At the HSE06@PBE level, Ge4SSe3 (space group Pm, No. 6) (P = 6 GPa) shows a calculated E_gap of 0.58 eV. When GeS0.25Se0.75 (alloy, Pnma) is measured, the band gap is 1.27 eV (nanostructure, diffuse reflectance).
According to PBEsol, Al2PSb (space group P-4m2, No. 115) has a calculated E_gap of 0.55 eV.
According to PBE, In2Ga2P3As (space group Pmm2, No. 25) has a calculated E_gap of 0.63 eV.
At the PBE level, AgInCr2O8 (space group I-4, No. 82) (remark: doubtful) shows a calculated E_gap of 0.37 eV.
At the AM05 level, NaSbO2 (sodium metaantimonite) (space group P4mm, No. 99) (ε_biax = -1% in the (110) plane) shows a calculated E_gap of 1.11 eV.
At the GW (G₀W₀@PBE) level, RbPb2PBr2 (space group P-6m2, No. 187) shows a calculated E_gap of 0.65 eV.
At the PBEsol level, Al2CO (space group P-6m2) (at 9 GPa) shows a calculated E_gap of 2.03 eV.
At the GFN1-xTB (tight binding) level, a sheet of ZrSSe (-1.6% biaxial strain in its plane) shows a calculated E_gap of 0.73 eV.
According to vdW-DF-cx, MnFeNi (space group Imm2, No. 44) (remark: doubtful) has a calculated E_gap of 0.00 eV.
At the LDA level, CdHgCl4 (space group C2/m) shows a calculated E_gap of 2.44 eV.
At the HSE06@PBE level, AlInGa6As8 (space group I-42m, No. 121) shows a calculated E_gap of 1.45 eV.
At the PBE level, CdZnSn2O6 (space group R3) (+1.5% shear strain between [11-20] and [0001]) shows a calculated E_gap of 1.08 eV.
At the PBE level, Ta2CuNiAl8 (space group P4/mmm, No. 123) shows a calculated E_gap of 0.00 eV.
According to PBEsol, TaNbC2 (space group R-3m) (-3% biaxial strain in the (0001) plane) has a calculated E_gap of 0.00 eV.
According to HSE06, BaPbTi2O6 (space group Pmm2, No. 25) (uniaxial strain ε = +2% along [001]) has a calculated E_gap of 3.33 eV.
At the r2SCAN+rVV10 level, MgSnS2 (space group P4/nmm, No. 129) (P = 4 GPa) shows a calculated E_gap of 0.68 eV.